ZrTiNSe (R3m) / DFT (PBEsol) / θD from the mean sound velocity 539.6 K
FeTl3 (P4_2/mnm) / r2SCAN meta-GGA / D(E) averaged from about 0.4 eV below to about 0.4 eV above EF 0.533 states/eV per atom / spin polarization around the Fermi energy -15.99 % / maximum spin magnetic moment on a single atom 2.932 μB
molybdenum triboride (MoB3) (R-3m) / r2SCAN meta-GGA (remark: without LO-TO splitting) / top zone-centre optical mode 966 1/cm
MgCu2SnTe3Se (Cm) / PET-OMat-S (machine-learned potential) / lowest optical-branch frequency at the BZ center (negative for an imaginary mode) 46.09 1/cm
Ga3PSb2 (Imm2) / AM05 / cell volume per atom 25.5 Å3/atom
AgPtCuAl (Pmmm) / HSE06 hybrid DFT / D(E) averaged from about 0.4 eV below to about 0.4 eV above EF 0.295 states/eV per atom / ω_max(Γ) of the simulation cell 249.7 1/cm
Mo2AlSb3 (P-4m2) / r2SCAN meta-GGA / magnetic moment 0.27 Bohr magnetons per atom
Ge6SiC (R3m), +1% uniaxial strain along [0001], other dimensions held / DFT-LDA / D(E) averaged from about 0.2 eV below to about 0.2 eV above EF 0.064 states/eV per atom / strain energy 1.197 meV/atom / stress along the uniaxial loading direction (positive for tension) 2.017 GPa
Nb3W5 (Im-3m) / PBEsol+DMFT / largest lasting magnetic moment of any d shell in the paramagnetic regime 0.044 μB / largest instantaneous d-shell magnetic moment 1.699 μB / quasiparticle mass renormalization 1.023
AuAlTe2 (I-42d) / SOGGA / computed band gap 0.29 eV
NaSrCO3F (P-6m2) / SevenNet-l3i5 (machine-learned potential) (remark: without LO-TO splitting) / top zone-centre optical mode 1376 1/cm
Ga2At3 (I4_1/amd), (110) biaxial strain, ε = +0.75% / DFT (PBEsol) / cell volume per atom 35.0 Å3/atom
Ti4RhPd (P4/mmm), -3% biaxial strain in the (001) plane / r2SCAN meta-GGA / out-of-plane strain normal to (001) 5.287 %
Mg6IrAg2 (P-3m1) / AM05 / computed band gap 0.00 eV
Al5N2P2Sb (R3m), ε_[11-20] = +2.25%, uniaxial / HSE12s / cell volume per atom 17.3 Å3/atom
cinnabar-type mercury selenide / r2SCAN+D3(BJ) / lattice parameter a 4.317 Å / c-axis lattice parameter 9.808 Å / volumetric mass density 8.799 g cm⁻³ / mean distance to the closest neighbouring atom 2.518 Å / shortest Se–neighbor distance in the first coordination shell 2.518 Å / maximum distance from Se to its first-shell neighbors 2.518 Å; vs lab value: HgSe (tiemannite, F-43m): density 8.239 g/cm³ (calculated from X-ray cell)
AuGePSe (R3m) / HSE12s / cell volume per atom 22.7 Å3/atom
MgScAuPt (P4mm), constrained to the MgScIrPt lattice / WC+SOC / D(E) averaged from about 0.2 eV below to about 0.2 eV above EF 0.411 states/eV per atom / average band velocity magnitude at EF 7.062 10⁵ m/s
W3TaSe4Te4 (Pmm2) / rVV10 / D(E) averaged from about 0.4 eV below to about 0.4 eV above EF 0.303 states/eV per atom / arithmetic mean of the Voigt and Reuss shear moduli 28.27 GPa / VRH Young's modulus 69.91 GPa / ν (Hill average) 0.236
Ni3PdIn4 (Im-3m) / r2SCAN meta-GGA / volumetric mass density 9.724 g cm⁻³ / mean distance to the closest neighbouring atom 2.740 Å / lattice parameter a 6.328 Å / average distance d_avg from Pd to the 8 nearest atoms 2.740 Å / average distance d_avg from Ni to the 8 nearest atoms 2.740 Å
Mg2PbGeN4 (Pmn2_1) / DFT (PBEsol) (remark: doubtful) / hole effective mass (harmonic mean over directions) 0.531 m_e
silver antimony sulfide (AgSbS2) (Pnma) / r2SCAN meta-GGA / cell volume per atom 23.9 Å3/atom; vs lab value: AgSbS2 (C2/c): volume 23.17 Å³/atom (diffraction)
Ta2NbWMo2 (Cmmm) / r2SCAN meta-GGA / E_form -0.14 eV/atom
ScZrCoZn (P4mm) / r2SCAN meta-GGA / lattice parameter a 3.247 Å / c-axis lattice parameter 6.582 Å / volumetric mass density 6.235 g cm⁻³ / mean distance to the closest neighbouring atom 2.791 Å / average distance d_avg from Co to the 8 nearest atoms 2.775 Å